{"formula": "rhombohedral ZrMo4VN6", "sg": "R3", "case": "using the ZrNb4VN6 cell parameters", "xc": "DFT-PBEsol", "resistivity from phonons at 300 K (in the basal plane) [μΩ cm]": 34.51, "resistivity from phonons at 300 K (along c) [μΩ cm]": 386.9, "electron-phonon coupling constant λ": 0.619, "electrons' mean free path at 300 K [nm]": 2.960}
{"formula": "tetragonal HfNi6Al", "sg": "P4/mmm", "case": "using the HfNi6Sn cell parameters", "xc": "DFT-PBEsol", "resistivity from phonons at 300 K (in the basal plane) [μΩ cm]": 21.67, "resistivity from phonons at 300 K (along c) [μΩ cm]": 29.51, "electron-phonon coupling constant λ": 0.126, "electrons' mean free path at 300 K [nm]": 11.88}
{"formula": "Mg3Rh2PtIn3", "sg": "P-62m", "xc": "DFT-r2SCAN", "resistivity from phonons at 300 K (in the basal plane) [μΩ cm]": 16.54, "resistivity from phonons at 300 K (along c) [μΩ cm]": 30.07, "electron-phonon coupling constant λ": 0.350, "electrons' mean free path at 300 K [nm]": 8.879}
{"formula": "tetragonal ZrTiZnIn", "sg": "P4mm", "xc": "DFT-r2SCAN", "resistivity from phonons at 300 K (in the basal plane) [μΩ cm]": 39.27, "resistivity from phonons at 300 K (along c) [μΩ cm]": 133.7, "electron-phonon coupling constant λ": 0.555, "electrons' mean free path at 300 K [nm]": 3.282}
{"formula": "ScPd5Sb", "sg": "P4/mmm", "xc": "DFT-r2SCAN", "resistivity from phonons at 300 K (in the basal plane) [μΩ cm]": 19.11, "resistivity from phonons at 300 K (along c) [μΩ cm]": 12.24, "electron-phonon coupling constant λ": 0.145, "electrons' mean free path at 300 K [nm]": 24.64}
{"formula": "tetragonal Sc4Ga2N", "sg": "I4/mmm", "case": "using the Y4Ga2N cell parameters", "xc": "DFT-PBEsol", "remark": "doubtful", "resistivity from phonons at 300 K (in the basal plane) [μΩ cm]": 574.4, "resistivity from phonons at 300 K (along c) [μΩ cm]": 722.0, "electron-phonon coupling constant λ": 1.968, "electrons' mean free path at 300 K [nm]": 0.844}
{"formula": "trigonal NbTa2W3", "sg": "P-3m1", "xc": "DFT-r2SCAN", "resistivity from phonons at 300 K (in the basal plane) [μΩ cm]": 8.135, "resistivity from phonons at 300 K (along c) [μΩ cm]": 8.462, "electron-phonon coupling constant λ": 0.508, "electrons' mean free path at 300 K [nm]": 9.628}
{"formula": "hexagonal Ti2Si", "sg": "P-62m", "xc": "DFT-PBEsol", "resistivity from phonons at 300 K (in the basal plane) [μΩ cm]": 65.72, "resistivity from phonons at 300 K (along c) [μΩ cm]": 12.93, "electron-phonon coupling constant λ": 0.171, "electrons' mean free path at 300 K [nm]": 8.377}
{"formula": "tetragonal Pt2Ag", "sg": "I4/mmm", "xc": "DFT-PBEsol", "resistivity from phonons at 300 K (in the basal plane) [μΩ cm]": 13.23, "resistivity from phonons at 300 K (along c) [μΩ cm]": 20.93, "electron-phonon coupling constant λ": 0.413, "electrons' mean free path at 300 K [nm]": 6.270}
{"formula": "trigonal ordered Ba0.25Sr0.75Al2", "sg": "P3m1", "xc": "DFT-r2SCAN", "resistivity from phonons at 300 K (in the basal plane) [μΩ cm]": 29.35, "resistivity from phonons at 300 K (along c) [μΩ cm]": 44.73, "electron-phonon coupling constant λ": 0.497, "electrons' mean free path at 300 K [nm]": 5.894}
{"formula": "tetragonal Nb2AlSb3", "sg": "P-4m2", "xc": "DFT-r2SCAN", "remark": "doubtful", "resistivity from phonons at 300 K (in the basal plane) [μΩ cm]": 35.14, "resistivity from phonons at 300 K (along c) [μΩ cm]": 64.29, "electron-phonon coupling constant λ": 0.115, "electrons' mean free path at 300 K [nm]": 15.45}
{"formula": "ReB2-type ruthenium diboride", "sg": "P6_3/mmc", "xc": "DFT-r2SCAN", "resistivity from phonons at 300 K (in the basal plane) [μΩ cm]": 92.60, "resistivity from phonons at 300 K (along c) [μΩ cm]": 15.63, "electrons' mean free path at 300 K [nm]": 6.187, "experimental value": "RuB2 (orthorhombic layered, puckered boron honeycomb, Pmmn): resistivity 22.5 μΩ cm (315 K, electrical transport)"}
{"formula": "hexagonal Ru5Cu3", "sg": "P-6m2", "case": "using the Ru5Pt3 cell parameters", "xc": "DFT-r2SCAN", "resistivity from phonons at 300 K (in the basal plane) [μΩ cm]": 14.90, "resistivity from phonons at 300 K (along c) [μΩ cm]": 33.97, "electron-phonon coupling constant λ": 0.557, "electrons' mean free path at 300 K [nm]": 4.587}
{"formula": "YScCd", "sg": "I4mm", "xc": "DFT-PBEsol", "remark": "doubtful", "resistivity from phonons at 300 K (in the basal plane) [μΩ cm]": 107.3, "resistivity from phonons at 300 K (along c) [μΩ cm]": 260.4, "electron-phonon coupling constant λ": 1.091, "electrons' mean free path at 300 K [nm]": 1.234}
{"formula": "VS", "sg": "P-6m2", "case": "on the lattice of TiS", "xc": "DFT-r2SCAN", "resistivity from phonons at 300 K (in the basal plane) [μΩ cm]": 37.94, "resistivity from phonons at 300 K (along c) [μΩ cm]": 19.98, "electron-phonon coupling constant λ": 0.382, "electrons' mean free path at 300 K [nm]": 3.516}
{"formula": "tetragonal PtPdNi2Si2", "sg": "P4mm", "case": "uniaxially strained by +0.8% along [001]", "xc": "DFT-r2SCAN", "resistivity from phonons at 300 K (in the basal plane) [μΩ cm]": 10.66, "resistivity from phonons at 300 K (along c) [μΩ cm]": 13.72, "electron-phonon coupling constant λ": 0.126, "electrons' mean free path at 300 K [nm]": 25.13}
{"formula": "tetragonal TaRuAl", "sg": "I4mm", "case": "using the MoRuAl cell parameters", "xc": "DFT-PBEsol", "resistivity from phonons at 300 K (in the basal plane) [μΩ cm]": 51.14, "resistivity from phonons at 300 K (along c) [μΩ cm]": 52.07, "electron-phonon coupling constant λ": 0.722, "electrons' mean free path at 300 K [nm]": 3.048}
{"formula": "LaTiAlGe2", "sg": "I-4m2", "xc": "DFT-r2SCAN", "remark": "doubtful", "resistivity from phonons at 300 K (in the basal plane) [μΩ cm]": 103.4, "resistivity from phonons at 300 K (along c) [μΩ cm]": 79.33, "electron-phonon coupling constant λ": 0.314, "electrons' mean free path at 300 K [nm]": 4.327}
{"formula": "rhombohedral Li2Si", "sg": "R-3m", "xc": "DFT-PBEsol", "resistivity from phonons at 300 K (in the basal plane) [μΩ cm]": 13.50, "resistivity from phonons at 300 K (along c) [μΩ cm]": 44.19, "electron-phonon coupling constant λ": 0.257, "electrons' mean free path at 300 K [nm]": 13.13}
{"formula": "LaRu2AsP", "sg": "I4mm", "xc": "DFT-r2SCAN", "resistivity from phonons at 300 K (in the basal plane) [μΩ cm]": 95.12, "resistivity from phonons at 300 K (along c) [μΩ cm]": 30.98, "electron-phonon coupling constant λ": 0.845, "electrons' mean free path at 300 K [nm]": 2.686}
{"formula": "tetragonal BaNiGe", "sg": "P4/nmm", "xc": "DFT-r2SCAN", "resistivity from phonons at 300 K (in the basal plane) [μΩ cm]": 32.07, "resistivity from phonons at 300 K (along c) [μΩ cm]": 86.71, "electron-phonon coupling constant λ": 0.415, "electrons' mean free path at 300 K [nm]": 6.249}
{"formula": "tetragonal WCu", "sg": "P4/mmm", "xc": "DFT-PBEsol", "resistivity from phonons at 300 K (in the basal plane) [μΩ cm]": 10.05, "resistivity from phonons at 300 K (along c) [μΩ cm]": 23.05, "electron-phonon coupling constant λ": 0.590, "electrons' mean free path at 300 K [nm]": 5.703}
{"formula": "rhombohedral BaPt2Ni", "sg": "R-3m", "case": "using the BaIr2Ni cell parameters", "xc": "DFT-PBEsol", "resistivity from phonons at 300 K (in the basal plane) [μΩ cm]": 12.71, "resistivity from phonons at 300 K (along c) [μΩ cm]": 184.5, "electron-phonon coupling constant λ": 0.393, "electrons' mean free path at 300 K [nm]": 6.553}
{"formula": "tetragonal Mg2ZrPt3", "sg": "P4/mmm", "case": "using the Mg2TaPt3 cell parameters", "xc": "DFT-PBEsol", "resistivity from phonons at 300 K (in the basal plane) [μΩ cm]": 8.464, "resistivity from phonons at 300 K (along c) [μΩ cm]": 9.722, "electron-phonon coupling constant λ": 0.310, "electrons' mean free path at 300 K [nm]": 18.74}